Calculated properties

According to DFT-PBEsol, Ag1 Au1 Mg2 (space group Fm-3m, No. 225) (Fm-3m starting geometry) has a computed band-gap energy of 0.00 eV.

According to PET-MAD-S 1.6+D3(BJ) (machine-learned potential), Ag1 Ba2 P1 (space group R3m, No. 160) has a G_Hill of 13.14 GPa, an E_VRH of 34.10 GPa, a second-order elastic constant C11 of 44.23 GPa, a second-order elastic constant C12 of 20.94 GPa, a second-order elastic constant C13 of 19.61 GPa and a second-order elastic constant C33 of 43.56 GPa.

At the DFT (LDA) level, Cd1 Mg1 O2 (space group R3m, No. 160) (P = 4 GPa) shows a V/N of 13.3 Å³ per atom.

According to DFT (r2SCAN), rock-salt YP (space group Fm-3m) has a V/N of 22.9 Å³ per atom. Experiment gives it a volume of 22.69 Å³/atom (diffraction).

According to DFT (r2SCAN), Ba1 La2 Ni1 (space group R3m, No. 160) has a density of 5.118 g/cm³, a mean nearest-neighbour (NN) spacing of 3.175 Å, a cell parameter a of 4.190 Å, a lattice parameter c of 30.33 Å and an avg. NN distance at the Ni site (6 neighbors) of 2.839 Å.

According to DFT-PBEsol, K2I3Br (space group C2/m) (remark: doubtful) has a reciprocal of the direction-averaged inverse hole effective mass of 1.642 m0.

According to PET-OMat-S+D3(BJ) (machine-learned potential), In1 S3 Sb1 (space group Cmc2_1, No. 36) (+2.4% strain along [010], no Poisson relaxation) has a ΔE vs. the undeformed cell of 1.623 meV atom⁻¹ and a uniaxial stress (tension positive) of 0.833 GPa.

At the r2SCAN+D3(BJ) level, CaAl2S4 (calcium thioaluminate) (space group R-3m, No. 166) (+1.5% shear, axes [1-100] and [0001]) (remark: without LO-TO splitting) shows a highest Γ-point phonon frequency of 599 1/cm.